Computed values

Within LDA, Cs3Ag2Cl5 [P4/mmm] (remark: doubtful) is found to have a reciprocal of the direction-averaged inverse hole effective mass of 1.031 m₀. sulvanite-type Cu3TaS4 [P-43m] was studied in PBE, where its formation enthalpy equals -0.62 eV per atom. Within PBE, Ga6PAs4Sb [R3] is found to have a formation enthalpy of -0.30 eV per atom. Within r2SCAN, cubic BaZrO3 is found to have a volume per atom of 14.9 Å³ per atom. Measurements on it find a volume of 14.73 Å³/atom (diffraction). Within revTPSS, Pb4S2SeTe [Pm] (remark: doubtful) is found to have an electron band mass of 0.40 m₀. Within MACE-MPA-0 (machine-learned potential), RuCoAl2 [P4/mmm] (remark: without LO-TO splitting) is found to have an ω_max(Γ) of 356 cm^-1. Within r²SCAN+rVV10, PbFCl-type CaFCl is found to have a volume per atom of 16.8 Å³ per atom. When it is measured, the volume is 17.23 Å³/atom (diffraction). Ca2OsH6 [Fm-3m] (+1% biaxial strain in the (110) plane) was studied in PBEsol, where its calculated density equals 4.958 g/cc, its mean NN distance equals 1.894 Å, its smallest first-neighbour distance of calcium equals 2.515 Å, its maximum first-shell Ca–neighbour separation r_max equals 2.554 Å and its ε_⊥ (normal to the (110) plane) equals -0.559 %. In3P2Sb [P3m1] (+1% biaxial strain in the (0001) plane) was studied in PET-OMAD-S (machine-learned potential), where its volume per atom equals 28.6 Å³ per atom. Within HSE06@PBE, cassiterite (SnO2) (+1.5% shear strain between [100] and [001]) is found to have a calculated lowest direct bandgap of 2.377 eV. In the lab, unstrained SnO2 (P42/mnm) shows a band gap of 3.6 eV (bulk). YNbMo4 [F-43m] was studied in PBEsol, where its unit cell dimension a equals 7.545 Å, its calculated density equals 8.747 g/cc and its mean NN distance equals 2.817 Å. Within rSCAN, CuAlCr4S8 [F-43m] is found to have a magnetic moment per atom of 0.86 μB/atom. WReO6 [P4/mbm] was studied in PET-OMAD-S (machine-learned potential), where its VRH shear modulus G equals 122.4 GPa, its Young's modulus (Voigt–Reuss–Hill average) equals 295.3 GPa, its C11 equals 274.4 GPa, its C12 equals 132.2 GPa, its C13 equals 25.15 GPa and its C33 equals 634.7 GPa. CrI2 [P2_1] (+4.5% biaxial strain in the (010) plane) was studied in r²SCAN+D3(BJ), where its maximum first-shell I–neighbour separation r_max equals 2.785 Å and its ε_⊥ (normal to the (010) plane) equals -2.801 %. Within PBE, InGaAlP3 [Imm2] (+2% biaxial strain in the (001) plane) is found to have a volume per atom of 23.2 Å³ per atom. Within PBEsol, tetragonal BaNi2As2 [I4/mmm] (-1.5% uniaxial strain along [001]) is found to have an average lateral strain of 0.570 %. HfSnS3O [Cm] (+3.6% uniaxial strain along [010]) was studied in PBE, where its calculated VBM–CBM gap equals 0.41 eV. CdCoO2 [P-4m2] was studied in PBEsol (remark: not the ground state), where its lowest Γ-point phonon frequency excluding acoustic modes (imaginary reported as negative) equals 89.95 cm^-1. Within PET-OMat-S (machine-learned potential), ordered Zr0.25Hf0.75Si [Pmmm] is found to have a formation enthalpy of -0.48 eV per atom. normal spinel Mg2SnO4 [Fd-3m] (at 2.5 GPa) was studied in PBEsol, where its volume per atom equals 11.1 Å³ per atom. Within PBE, AgH [P6_3mc] is found to have a volume per atom of 11.6 Å³ per atom. Within PBE, Sr2ZrRuO6 [C2/m] (+1% uniaxial strain along [100]) is found to have a magnetic moment per atom of 0.20 μB/atom. A sheet of WSSe (+1% biaxial strain in its plane) was studied in PBE, where its energy difference ΔE with respect to the unstrained lattice equals 2.721 meV/atom and its mean in-plane stress (σ_xx + σ_yy)/2 (negative in compression) equals 1.530 N/m. cubic CaTiO3 [Pm-3m] was studied in WC, where its calculated VBM–CBM gap equals 1.88 eV. In the lab, CaTiO3 (perovskite, Pnma) shows a band gap of 3.5 eV (approximate).